Task: estimate the r²SCAN result for monoclinic N5Sc6 (No. 12) (remark: metallic, and in good metals electrons carry most of the heat).
Answer: electronic thermal conductivity from the Wiedemann–Franz law at 300 K 38 W/m-K, bulk/shear modulus ratio 1.28, longitudinal sound velocity 9.35 km/s, transverse elastic wave velocity v_t 5.78 km/s, mean sound speed 6.38 km/s, Debye temp. 817 K and theoretical minimum κ_L 2.2 W/m-K

Task: estimate the r²SCAN result for hexagonal S2SnTa (No. 194) (remark: metallic, and in good metals electrons carry most of the heat).
Answer: electronic thermal conductivity at 300 K from the Wiedemann–Franz law (PBEsol+SOC) 26 W/m-K, bulk/shear modulus ratio 2.37, longitudinal sound velocity 4.16 km/s, transverse elastic wave velocity v_t 2.16 km/s, mean sound speed 2.42 km/s, Debye temp. 261 K and theoretical minimum κ_L 0.62 W/m-K
In the lab, it shows a Debye temperature of 257 K (polycrystal, calorimetric, T^3 term of the heat capacity just above Tc).

Q: What does r²SCAN give for tetragonal CoGa5Ti (No. 123) (remark: metallic, and in good metals electrons carry most of the heat)?
A: The electronic thermal conductivity from the Wiedemann–Franz law at 300 K is 38 W/m-K, the bulk/shear modulus ratio is 2.04, the longitudinal sound velocity is 5.29 km/s, the transverse elastic wave velocity v_t is 2.88 km/s, the mean sound speed is 3.21 km/s, the Debye temp. is 388 K and the theoretical minimum κ_L is 1.0 W/m-K.

Q: What does r²SCAN give for hexagonal ScTe (No. 194) (remark: metallic, and in good metals electrons carry most of the heat)?
A: The electronic thermal conductivity from the Wiedemann–Franz law at 300 K is 9.0 W/m-K, the bulk/shear modulus ratio is 2.00, the longitudinal sound velocity is 4.50 km/s, the transverse elastic wave velocity v_t is 2.46 km/s, the mean sound speed is 2.74 km/s, the Debye temp. is 278 K and the theoretical minimum κ_L is 0.61 W/m-K.

Task: estimate the r²SCAN result for orthorhombic CoIrRuW (No. 47) (remark: metallic, and in good metals electrons carry most of the heat).
Answer: electronic thermal conductivity from the Wiedemann–Franz law at 300 K 75 W/m-K, bulk/shear modulus ratio 1.63, longitudinal sound velocity 5.76 km/s, transverse elastic wave velocity v_t 3.35 km/s, mean sound speed 3.71 km/s, Debye temp. 465 K and theoretical minimum κ_L 1.2 W/m-K

Q: What does r²SCAN give for cubic Ca3Ge4Ir4 (No. 217) (remark: metallic, and in good metals electrons carry most of the heat)?
A: The electronic thermal conductivity from the Wiedemann–Franz law at 300 K is 4.1 W/m-K, the bulk/shear modulus ratio is 2.94, the longitudinal sound velocity is 4.63 km/s, the transverse elastic wave velocity v_t is 2.24 km/s, the mean sound speed is 2.51 km/s, the Debye temp. is 277 K and the theoretical minimum κ_L is 0.69 W/m-K.
Experiment gives it a Debye temperature of 235 K (polycrystal, calorimetric, relaxation calorimetry).

Q: What does r²SCAN give for trigonal Hf2N4Ti3 (No. 164) (remark: metallic, and in good metals electrons carry most of the heat)?
A: The electronic thermal conductivity at 300 K from the Wiedemann–Franz law (PBEsol) is 17 W/m-K, the bulk/shear modulus ratio is 1.69, the longitudinal sound velocity is 6.95 km/s, the transverse elastic wave velocity v_t is 3.99 km/s, the mean sound speed is 4.44 km/s, the Debye temp. is 586 K and the theoretical minimum κ_L is 1.6 W/m-K.

Q: What does r²SCAN give for rhombohedral CNTiZr (No. 160) (remark: metallic, and in good metals electrons carry most of the heat)?
A: The electronic thermal conductivity from the Wiedemann–Franz law at 300 K is 47 W/m-K, the bulk/shear modulus ratio is 1.40, the longitudinal sound velocity is 9.05 km/s, the transverse elastic wave velocity v_t is 5.47 km/s, the mean sound speed is 6.05 km/s, the Debye temp. is 804 K and the theoretical minimum κ_L is 2.2 W/m-K.